First-principles data

Within PET-MAD-S 1.6 (machine-learned potential), Lu$_4$Sb$_2$BiAs [R$\bar{3}$m] (superlattice period 2 + 2) is found to have a mean atomic volume of 27 Å^3/atom.
gold silver sulfide (AuAg$_2$S$_2$) [I4/mmm] was studied in MS0, where its mean atomic volume equals 21 Å^3/atom.
Ga$_4$N$_2$PAs [Amm2] was studied in r²SCAN, where its mean atomic volume equals 16 Å^3/atom.
Within HSE06, B$_2$AsP [P$\bar{4}$m2] (superlattice period 2 + 2) is found to have a mean atomic volume of 13 Å^3/atom.
Within PBEsol, RuPS [P2$_1$/c] is found to have a mean atomic volume of 15 Å^3/atom.
Within PET-OMat-S (machine-learned potential), ZnSiSb$_2$ [I$\bar{4}$2d] is found to have a mean atomic volume of 28 Å^3/atom.
MgZnS2 [P3m1] (1 + 1 superlattice) was studied in r2SCAN+rVV10, where its mean atomic volume equals 21 Å^3/atom.
Within PET-MAD-S 1.6 (machine-learned potential), CsCl-type TaW is found to have a mean atomic volume of 17 Å^3/atom.
Within r²SCAN, bismuth tantalate [I4$_1$/amd] is found to have a mean atomic volume of 16 Å^3/atom. In experiments on BiTaO4 (Pnna), the volume is 13.72 Å³/atom (diffraction).
intermetallic Nb$_3$Ta$_2$Mo$_2$ [R$\bar{3}$m] was studied in r2SCAN+D3(BJ), where its mean atomic volume equals 17 Å^3/atom.
Within PET-MAD-S 1.6 (machine-learned potential), barium lead titanium sulfide (BaPbTi$_2$S$_6$) [P4/mmm] (superlattice period 2 + 2) is found to have a mean atomic volume of 22 Å^3/atom.
Within SOGGA, L10 VIr [P4/mmm] is found to have a mean atomic volume of 13 Å^3/atom. In experiments on it, the volume is 14.00 Å³/atom (diffraction).